{"formula": "CuPdO₂", "sg": "#131", "case": "temperature: 300", "xc": "Boltzmann equation in PET-OMat, on a structure that the potential relaxed and DFT didn't", "direction-averaged lattice thermal conductivity at room temperature from the phonon BTE with a machine-learning interatomic potential [W/(m·K)]": 30.03, "κL along the highest-κL direction (BTE, MLIP, 300 K) [W/(m·K)]": 33.47, "lattice thermal conductivity along the least conductive direction at room temperature (BTE, machine-learned potential) [W/(m·K)]": 28.31, "lattice thermal conductivity anisotropy ratio κ_max/κ_min at room temperature (BTE, machine-learned potential)": 1.18, "isotropic average of κl at room temperature in the absence of isotopic disorder (MLFF-based Boltzmann transport calculation) [W/(m·K)]": 31.06, "avg. phonon linewidth/frequency (300 K, BTE, ML potential) [%]": 1.01}
{"formula": "TlCuO", "sg": "#14", "case": "temperature: 300", "xc": "Boltzmann equation in PET-MAD, on a structure that the potential relaxed and DFT didn't", "direction-averaged lattice thermal conductivity at room temperature from the phonon BTE with a machine-learning interatomic potential [W/(m·K)]": 0.44, "κL along the highest-κL direction (BTE, MLIP, 300 K) [W/(m·K)]": 0.48, "lattice thermal conductivity along the least conductive direction at room temperature (BTE, machine-learned potential) [W/(m·K)]": 0.41, "lattice thermal conductivity anisotropy ratio κ_max/κ_min at room temperature (BTE, machine-learned potential)": 1.17, "isotropic average of κl at room temperature in the absence of isotopic disorder (MLFF-based Boltzmann transport calculation) [W/(m·K)]": 0.44, "avg. phonon linewidth/frequency (300 K, BTE, ML potential) [%]": 5.11}
{"formula": "LaLuB₂O₆", "sg": "#2", "case": "temperature: 300", "xc": "Boltzmann equation in PET-MAD, on a structure that the potential relaxed and DFT didn't", "direction-averaged lattice thermal conductivity at room temperature from the phonon BTE with a machine-learning interatomic potential [W/(m·K)]": 0.91, "κL along the highest-κL direction (BTE, MLIP, 300 K) [W/(m·K)]": 1.03, "lattice thermal conductivity along the least conductive direction at room temperature (BTE, machine-learned potential) [W/(m·K)]": 0.75, "lattice thermal conductivity anisotropy ratio κ_max/κ_min at room temperature (BTE, machine-learned potential)": 1.38, "isotropic average of κl at room temperature in the absence of isotopic disorder (MLFF-based Boltzmann transport calculation) [W/(m·K)]": 0.92, "avg. phonon linewidth/frequency (300 K, BTE, ML potential) [%]": 6.88}
{"formula": "Li3Lu3Mo2O12", "sg": "Ia-3d", "case": "temperature: 300", "xc": "Boltzmann equation in PET-MAD, on a structure that the potential relaxed and DFT didn't", "direction-averaged lattice thermal conductivity at room temperature from the phonon BTE with a machine-learning interatomic potential [W/(m·K)]": 2.04, "κL along the highest-κL direction (BTE, MLIP, 300 K) [W/(m·K)]": 2.04, "lattice thermal conductivity along the least conductive direction at room temperature (BTE, machine-learned potential) [W/(m·K)]": 2.04, "lattice thermal conductivity anisotropy ratio κ_max/κ_min at room temperature (BTE, machine-learned potential)": 1.00, "isotropic average of κl at room temperature in the absence of isotopic disorder (MLFF-based Boltzmann transport calculation) [W/(m·K)]": 2.04, "avg. phonon linewidth/frequency (300 K, BTE, ML potential) [%]": 6.39}
{"formula": "ZnSnP₂", "sg": "#122", "case": "temperature: 300", "xc": "Boltzmann equation in PET-MAD, on a structure that the potential relaxed and DFT didn't", "direction-averaged lattice thermal conductivity at room temperature from the phonon BTE with a machine-learning interatomic potential [W/(m·K)]": 35.23, "κL along the highest-κL direction (BTE, MLIP, 300 K) [W/(m·K)]": 35.38, "lattice thermal conductivity along the least conductive direction at room temperature (BTE, machine-learned potential) [W/(m·K)]": 34.93, "lattice thermal conductivity anisotropy ratio κ_max/κ_min at room temperature (BTE, machine-learned potential)": 1.01, "isotropic average of κl at room temperature in the absence of isotopic disorder (MLFF-based Boltzmann transport calculation) [W/(m·K)]": 40.35, "avg. phonon linewidth/frequency (300 K, BTE, ML potential) [%]": 0.43, "measured": "thermal conductivity 4.2 W/(m K) (polycrystal, 300 K, flash thermal diffusivity)"}
{"formula": "Ba₄SrCo₂N₄", "sg": "#130", "case": "temperature: 300", "xc": "Boltzmann equation in PET-OMat, on a structure that the potential relaxed and DFT didn't", "direction-averaged lattice thermal conductivity at room temperature from the phonon BTE with a machine-learning interatomic potential [W/(m·K)]": 1.03, "κL along the highest-κL direction (BTE, MLIP, 300 K) [W/(m·K)]": 1.09, "lattice thermal conductivity along the least conductive direction at room temperature (BTE, machine-learned potential) [W/(m·K)]": 1.00, "lattice thermal conductivity anisotropy ratio κ_max/κ_min at room temperature (BTE, machine-learned potential)": 1.09, "isotropic average of κl at room temperature in the absence of isotopic disorder (MLFF-based Boltzmann transport calculation) [W/(m·K)]": 1.03, "avg. phonon linewidth/frequency (300 K, BTE, ML potential) [%]": 6.31}
{"formula": "Cd₃P₂O₈", "sg": "#14", "case": "temperature: 300", "xc": "Boltzmann equation in PET-MAD, on a structure that the potential relaxed and DFT didn't", "direction-averaged lattice thermal conductivity at room temperature from the phonon BTE with a machine-learning interatomic potential [W/(m·K)]": 0.83, "κL along the highest-κL direction (BTE, MLIP, 300 K) [W/(m·K)]": 1.00, "lattice thermal conductivity along the least conductive direction at room temperature (BTE, machine-learned potential) [W/(m·K)]": 0.71, "lattice thermal conductivity anisotropy ratio κ_max/κ_min at room temperature (BTE, machine-learned potential)": 1.41, "isotropic average of κl at room temperature in the absence of isotopic disorder (MLFF-based Boltzmann transport calculation) [W/(m·K)]": 0.83, "avg. phonon linewidth/frequency (300 K, BTE, ML potential) [%]": 6.31}
{"formula": "Cs₂K₂CuCdSnAs", "sg": "#51", "case": "temperature: 300", "xc": "Boltzmann equation in PET-MAD, on a structure that the potential relaxed and DFT didn't", "direction-averaged lattice thermal conductivity at room temperature from the phonon BTE with a machine-learning interatomic potential [W/(m·K)]": 0.50, "κL along the highest-κL direction (BTE, MLIP, 300 K) [W/(m·K)]": 0.62, "lattice thermal conductivity along the least conductive direction at room temperature (BTE, machine-learned potential) [W/(m·K)]": 0.39, "lattice thermal conductivity anisotropy ratio κ_max/κ_min at room temperature (BTE, machine-learned potential)": 1.60, "isotropic average of κl at room temperature in the absence of isotopic disorder (MLFF-based Boltzmann transport calculation) [W/(m·K)]": 0.50, "avg. phonon linewidth/frequency (300 K, BTE, ML potential) [%]": 5.71}
{"formula": "Cs₂BiSc₅Te₁₀", "sg": "#12", "case": "temperature: 300", "xc": "Boltzmann equation in PET-MAD, on a structure that the potential relaxed and DFT didn't", "direction-averaged lattice thermal conductivity at room temperature from the phonon BTE with a machine-learning interatomic potential [W/(m·K)]": 0.99, "κL along the highest-κL direction (BTE, MLIP, 300 K) [W/(m·K)]": 1.56, "lattice thermal conductivity along the least conductive direction at room temperature (BTE, machine-learned potential) [W/(m·K)]": 0.47, "lattice thermal conductivity anisotropy ratio κ_max/κ_min at room temperature (BTE, machine-learned potential)": 3.35, "isotropic average of κl at room temperature in the absence of isotopic disorder (MLFF-based Boltzmann transport calculation) [W/(m·K)]": 0.99, "avg. phonon linewidth/frequency (300 K, BTE, ML potential) [%]": 2.47}
{"formula": "Be₄AlAsPo₄", "sg": "#160", "case": "temperature: 300", "xc": "Boltzmann equation in PET-MAD, on a structure that the potential relaxed and DFT didn't", "direction-averaged lattice thermal conductivity at room temperature from the phonon BTE with a machine-learning interatomic potential [W/(m·K)]": 34.22, "κL along the highest-κL direction (BTE, MLIP, 300 K) [W/(m·K)]": 41.26, "lattice thermal conductivity along the least conductive direction at room temperature (BTE, machine-learned potential) [W/(m·K)]": 20.13, "lattice thermal conductivity anisotropy ratio κ_max/κ_min at room temperature (BTE, machine-learned potential)": 2.05, "isotropic average of κl at room temperature in the absence of isotopic disorder (MLFF-based Boltzmann transport calculation) [W/(m·K)]": 34.22, "avg. phonon linewidth/frequency (300 K, BTE, ML potential) [%]": 0.50}
{"formula": "MnPdPt2O6", "sg": "Cmmm", "case": "temperature: 300", "xc": "Boltzmann equation in PET-OMat, on a structure that the potential relaxed and DFT didn't", "remark": "without scattering by spins", "direction-averaged lattice thermal conductivity at room temperature from the phonon BTE with a machine-learning interatomic potential [W/(m·K)]": 30.92, "κL along the highest-κL direction (BTE, MLIP, 300 K) [W/(m·K)]": 45.03, "lattice thermal conductivity along the least conductive direction at room temperature (BTE, machine-learned potential) [W/(m·K)]": 19.39, "lattice thermal conductivity anisotropy ratio κ_max/κ_min at room temperature (BTE, machine-learned potential)": 2.32, "isotropic average of κl at room temperature in the absence of isotopic disorder (MLFF-based Boltzmann transport calculation) [W/(m·K)]": 31.51, "κL along a at room temperature (MLIP, BTE) [W/(m·K)]": 28.34}
{"formula": "MgSb₂", "sg": "#98", "case": "temperature: 300", "xc": "Boltzmann equation in PET-MAD, on a structure that the potential relaxed and DFT didn't", "direction-averaged lattice thermal conductivity at room temperature from the phonon BTE with a machine-learning interatomic potential [W/(m·K)]": 3.88, "κL along the highest-κL direction (BTE, MLIP, 300 K) [W/(m·K)]": 4.75, "lattice thermal conductivity along the least conductive direction at room temperature (BTE, machine-learned potential) [W/(m·K)]": 3.44, "lattice thermal conductivity anisotropy ratio κ_max/κ_min at room temperature (BTE, machine-learned potential)": 1.38, "isotropic average of κl at room temperature in the absence of isotopic disorder (MLFF-based Boltzmann transport calculation) [W/(m·K)]": 3.92, "avg. phonon linewidth/frequency (300 K, BTE, ML potential) [%]": 1.00}
{"formula": "NdCrGeO₅", "sg": "#55", "case": "temperature: 300", "xc": "Boltzmann equation in PET-OMat, on a structure that the potential relaxed and DFT didn't", "remark": "without scattering by spins", "direction-averaged lattice thermal conductivity at room temperature from the phonon BTE with a machine-learning interatomic potential [W/(m·K)]": 7.05, "κL along the highest-κL direction (BTE, MLIP, 300 K) [W/(m·K)]": 7.19, "lattice thermal conductivity along the least conductive direction at room temperature (BTE, machine-learned potential) [W/(m·K)]": 6.97, "lattice thermal conductivity anisotropy ratio κ_max/κ_min at room temperature (BTE, machine-learned potential)": 1.03, "isotropic average of κl at room temperature in the absence of isotopic disorder (MLFF-based Boltzmann transport calculation) [W/(m·K)]": 7.14, "κL along a at room temperature (MLIP, BTE) [W/(m·K)]": 7.19}
{"formula": "Zn₂SnGeP₄", "sg": "#82", "case": "temperature: 300", "xc": "Boltzmann equation in PET-MAD, on a structure that the potential relaxed and DFT didn't", "direction-averaged lattice thermal conductivity at room temperature from the phonon BTE with a machine-learning interatomic potential [W/(m·K)]": 30.96, "κL along the highest-κL direction (BTE, MLIP, 300 K) [W/(m·K)]": 31.40, "lattice thermal conductivity along the least conductive direction at room temperature (BTE, machine-learned potential) [W/(m·K)]": 30.09, "lattice thermal conductivity anisotropy ratio κ_max/κ_min at room temperature (BTE, machine-learned potential)": 1.04, "isotropic average of κl at room temperature in the absence of isotopic disorder (MLFF-based Boltzmann transport calculation) [W/(m·K)]": 34.23, "avg. phonon linewidth/frequency (300 K, BTE, ML potential) [%]": 0.73}
{"formula": "CuAuWTe₄", "sg": "#23", "case": "temperature: 300", "xc": "Boltzmann equation in PET-MAD, on a structure that the potential relaxed and DFT didn't", "direction-averaged lattice thermal conductivity at room temperature from the phonon BTE with a machine-learning interatomic potential [W/(m·K)]": 1.64, "κL along the highest-κL direction (BTE, MLIP, 300 K) [W/(m·K)]": 2.42, "lattice thermal conductivity along the least conductive direction at room temperature (BTE, machine-learned potential) [W/(m·K)]": 0.49, "lattice thermal conductivity anisotropy ratio κ_max/κ_min at room temperature (BTE, machine-learned potential)": 4.98, "isotropic average of κl at room temperature in the absence of isotopic disorder (MLFF-based Boltzmann transport calculation) [W/(m·K)]": 1.65, "avg. phonon linewidth/frequency (300 K, BTE, ML potential) [%]": 2.60}
{"formula": "Mg4W3Mo3O16", "sg": "P3m1", "case": "temperature: 300", "xc": "Boltzmann equation in PET-MAD, on a structure that the potential relaxed and DFT didn't", "direction-averaged lattice thermal conductivity at room temperature from the phonon BTE with a machine-learning interatomic potential [W/(m·K)]": 14.20, "κL along the highest-κL direction (BTE, MLIP, 300 K) [W/(m·K)]": 17.83, "lattice thermal conductivity along the least conductive direction at room temperature (BTE, machine-learned potential) [W/(m·K)]": 6.95, "lattice thermal conductivity anisotropy ratio κ_max/κ_min at room temperature (BTE, machine-learned potential)": 2.56, "isotropic average of κl at room temperature in the absence of isotopic disorder (MLFF-based Boltzmann transport calculation) [W/(m·K)]": 14.56, "avg. phonon linewidth/frequency (300 K, BTE, ML potential) [%]": 0.89}